Computed values

When RbNbO3 [P4mm] (on the lattice of KNbO3) is calculated with PET-MAD-S 1.6 (machine-learned potential) (remark: without LO-TO splitting), the highest optical phonon frequency at Γ is 598 1/cm.
When Ca2Sb [I4/mmm] is calculated with PW91, the volume per atom is 31.7 A^3/atom. In the lab, Ca2Sb (I4mm) shows a volume of 30.04 Å³/atom (diffraction).
We ran GFN1-xTB (tight binding) on PbSi5Ge6 [C2] and found that its volume per atom is 24.4 A^3/atom.
We ran PBE+D3(BJ) on ordered AlSe0.5S0.5 [P3m1] (at 4.5 GPa) and found that its lattice parameter a is 3.555 Å, its c is 15.12 Å, its crystallographic density D_x is 3.312 g/cc, its mean NN distance is 2.347 Å and its mean distance d_avg of the 4 nearest atoms from the Al site is 2.391 Å.
We ran HSE06+D3(BJ) on Si3P4 [P63/m] (at 2 GPa) and found that its theoretical E_g^dir is 0.614 eV.
When Mg3Zn5O8 [Pm] (+2% uniaxial strain along [001]) is calculated with DFT-LDA, the m_e* is 0.24 m₀.
We ran HSE03 on MgCuZnO3 [P3m1] (cell parameters taken from MgCdZnO3) and found that its maximum local spin moment is 0.641 μ_B.
When HfSiC2 [P3m1] is calculated with MACE-MPA-0 (machine-learned potential), the volume per atom is 13.3 A^3/atom.